Calculated properties

[HSE06] CsTlK2I4 (space group P2/m, monoclinic): V/N = 48.9 Å³/atom
[HISS] aluminum phosphate (space group P21, monoclinic): V/N = 16.1 Å³/atom [lab value: AlPO4 (P3221): volume = 12.88 Å³/atom (298 K, diffraction)]
[mBEEF] BaSrCa4P4 (space group C2/m, monoclinic): V/N = 30.3 Å³/atom
[HSE06] Tl7Sn3 (space group C2/m, monoclinic): V/N = 29.4 Å³/atom
[GGA-PBEsol] Ta2NbAsP2 (space group Cc): V/N = 16.0 Å³/atom
[GGA-PBEsol] Ga3AlP2As2 (space group Pmm2, orthorhombic), at 1 GPa: V/N = 21.1 Å³/atom
[GGA-PBEsol] SrSnWO6 (space group P312, trigonal): V/N = 14.4 Å³/atom
[r²SCAN] Sr2AgAu4Sb3 (space group P-4m2, tetragonal): V/N = 24.9 Å³/atom
[GGA-PBEsol] CuSnBiTe (space group R3m, rhombohedral): V/N = 30.5 Å³/atom
[HISS] Al6TeSe5 (space group C2/m): V/N = 20.7 Å³/atom
[HSE06] CsNa2BiF6 (space group R3, rhombohedral): V/N = 17.9 Å³/atom
[vdW-DF-C09] Ba2RuRhGe2 (space group P-4m2, tetragonal): V/N = 24.7 Å³/atom
[GGA-PBEsol] GaAl3As2Sb2 (space group P-4m2, tetragonal): V/N = 25.8 Å³/atom
[AM05] SrCdZn (space group P4/nmm): V/N = 26.6 Å³/atom
[HSE06] CdHgZn2Se4 (space group Cm, monoclinic): V/N = 26.1 Å³/atom
[optPBE-vdW] Cd2HgSe3 (space group Cc, monoclinic), +1.5% (001) biaxial strain: V/N = 31.0 Å³/atom
[BLYP] BaCuO2 (space group P4/mmm): V/N = 16.4 Å³/atom
[r2SCAN+D3(BJ)] Tl2Ga2Se3Te (space group R3m): V/N = 29.1 Å³/atom
[HSE06] MoTi5N6 (space group P4/mmm): V/N = 9.4 Å³/atom
[vdW-DF3-opt2] HfW3S6Te2 (space group P3m1, trigonal): V/N = 20.4 Å³/atom
[LDA] BaSrAl4S4Se4 (space group C222), at 4 GPa: V/N = 22.7 Å³/atom
[LAK] L12 Fe3Ga, -2% (001) biaxial strain: V/N = 13.0 Å³/atom [lab value: unstrained Fe3Ga (Pm-3m): volume = 12.67 Å³/atom (diffraction)]
[r2SCAN+D3(BJ)] TiSn2Se6 (space group C2/m), -1.2% uniaxial strain along [010]: V/N = 25.0 Å³/atom
[r2SCAN+rVV10] AlBN2 (space group Cm, monoclinic), -0.75% (001) biaxial strain: V/N = 8.8 Å³/atom
[HSE12s] MoRu2IrAl2 (space group I4mm): V/N = 13.4 Å³/atom
[GGA-PBEsol] La6Pb3O2 (space group I4/mmm, tetragonal): V/N = 28.6 Å³/atom
[HSE06] Nb5Zn (space group Cmmm, orthorhombic): V/N = 17.3 Å³/atom
[HSE06] La3Bi6SbAs2 (space group C2/m, monoclinic), +1% (010) biaxial strain: V/N = 29.2 Å³/atom
[GGA-PBEsol] SnSi2 (space group I-4m2, tetragonal), at 2 GPa: V/N = 23.8 Å³/atom
[GGA-PBEsol] BaSr2ZnTe4 (space group P2/m, monoclinic): V/N = 35.0 Å³/atom
[rVV10] NiYSe (space group Amm2): V/N = 18.8 Å³/atom
[PET-OMAD-S (machine-learned potential)] Ca2PtAu (space group Amm2): V/N = 23.2 Å³/atom